* ordered Mg0.5Zn0.5Se in R-3m: PBEsol c33 132.8 GPa, c44 33.22 GPa, Poisson's ratio (Voigt–Reuss–Hill average) 0.292, polycrystalline P-wave velocity 4.741 km/s, shear sound speed (polycrystalline) 2.568 km/s, θ_D from elastic constants 318.1 K
* cubic ZnTe: PBEsol on HSE06 bands + SOC μ_n (directional avg., T = 300 K) 1418 cm2/V·s, mean mobility of electrons parallel to the strained plane at T = 300 K 1418 cm2/V·s, μ_n (300 K, normal to strain plane) 1418 cm2/V·s, hole mobility at 300 K averaged over x, y and z 167.8 cm2/V·s, average hole mobility in the strained plane at 300 K 167.8 cm2/V·s, mobility of holes along the normal to the strained plane at T = 300 K 167.8 cm2/V·s [experiment: electron mobility = 340 cm²/(V s) (sphalerite, 298 K), hole mobility = 100 cm²/(V s) (298 K)]
* alpha-Mg3Sb2, (0001)-plane biaxial strain: +3%: PBEsol strain-induced change in total energy 13.18 meV/atom, half-trace of the in-plane stress tensor (compression negative) 2.564 GPa
* cubic SrF2 in Fm-3m: RPBE average volume per atom 17.8 A^3/atom [experiment: volume = 15.54 Å³/atom (diffraction)]
* MgZnO2 in P3m1, +1.5% uniaxial strain along [0001]: r2SCAN (remark: doubtful) harmonic mean of the directional hole effective masses 0.869 m_0
* nickeline (NiAs) in P63/mmc, +2% biaxial strain in the (0001) plane, other dimensions held: PBEsol phonon-limited basal-plane resistivity at 300 K 18.93 uOhm cm, phonon-limited electrical resistivity ρ_c at 300 K 21.49 uOhm cm, electron-phonon interaction constant lambda 0.654, electronic MFP λ_e (T = 300 K) 4.590 nm [experiment: unstrained NiAs (P63/mmc): resistivity = 34 μΩ cm (powder, 300 K, four-lead)]
* Li3AgBr4 in Pm-3m: PET-OMAD-S (machine-learned potential) shear sound speed (polycrystalline) 1.831 km/s, θ_D from elastic constants 220.6 K
* HfMoC in P3m1: PBEsol heat of formation -0.47 eV atom⁻¹
* rock-salt SrTe in Fm-3m: WC effective mass of electrons 0.33 m_0
* CsCl-type RuAl: vdW-DF-cx calculated VBM–CBM gap 0.00 eV [experiment: band gap = 0 eV (metallic, no gap)]
* wurtzite ZnO in P63mc, uniaxial strain ∥ [0001]: +2%: PBEsol lowest zone-center optical phonon frequency (negative if imaginary) 93.73 cm⁻¹, average κ_L at 300 K 47.96 W/(m·K), κ_L perpendicular to c at 300 K 45.13 W/(m·K), κ_L along the c axis at 300 K 53.61 W/(m·K), isotopically pure lattice thermal conductivity κ_pure at 300 K, averaged over x, y and z 53.13 W/(m·K) [experiment: unstrained ZnO (P63mc): thermal conductivity = 60 W/(m K) (ceramic, 298 K, 0.5% porosity), thermal conductivity = 54 W/(m K) (single crystal, along c, 300 K); unstrained ZnO (wurtzite, P63mc): thermal conductivity = 60 W/(m K) (in the basal plane)]
* PtS in P42/mmc, (001)-plane biaxial strain: -3%: GW (G0W0@PBE) calculated VBM–CBM gap 0.95 eV [experiment: unstrained PtS (P42/mmc): optical gap = 0.8 eV (300 K, direct)]